Computed values

Calculations on BeCuP (#129) with r2SCAN yield a volume of 12.5 Å³ per atom.
Calculations on interstitial H in lithium manganese(II) phosphate (#24) with r2SCAN+U yield a binding energy of one added H atom of -1.24 eV, a volume that one added H atom takes up of -4.9 Å³ and a change of the cell's net moment with one H atom added of 1 μB.
Calculations on N12Th3W4 (#38) with r2SCAN yield an energy of formation of -1.03 eV per atom.
Calculations on the (2 2 -1) facet of Al2FeOsTa2 (#12) with r2SCAN yield a work function of 4.37 eV.
Calculations on the (1 1 2) facet of BaLaMgO6Sb (#7) with r2SCAN yield a surface energy of 1.30 J/m².
Calculations on B15Cu16S32Tc (#81) with HSEsol yield a volume of 14.1 Å³ per atom.
With r2SCAN, we obtain for Fe5Pt2 (#139) a density of 12.27 g/cm³, an energy above competing phases of 85 meV/atom, a cohesive energy of 5.10 eV/atom and a states at Fermi level of 0.60 per eV per atom.
Calculations on AsBiCa2O6 (#36) with a hybrid's calculation of manganese's light (HSE06 ΔSCF on r2SCAN+U's structure, scaled to measurement) yield an energy of Mn²⁺'s emission of 1.93 eV.
With r2SCAN, we obtain for the (0 1 0) facet of Ba8Hf3O24Ta4 (#65) (remark: may be polar) a surface energy of 1.27 J/m².
Measurements on InN (wurtzite, P63mc) find a formation enthalpy of -4.6 kcal/mol (298 K). With r2SCAN, we obtain for indium mononitride (#186) an energy of formation of -0.09 eV per atom.
With PBEsol, at the ground state's structure, we obtain for Al4BaLa4Li10O20Si (#8) an estimated depth of Ce³⁺'s 5d level below the conduction band of 0.78 eV.
Calculations on As8Mo9V (#83) with PBEsol yield a bulk modulus of 164 GPa.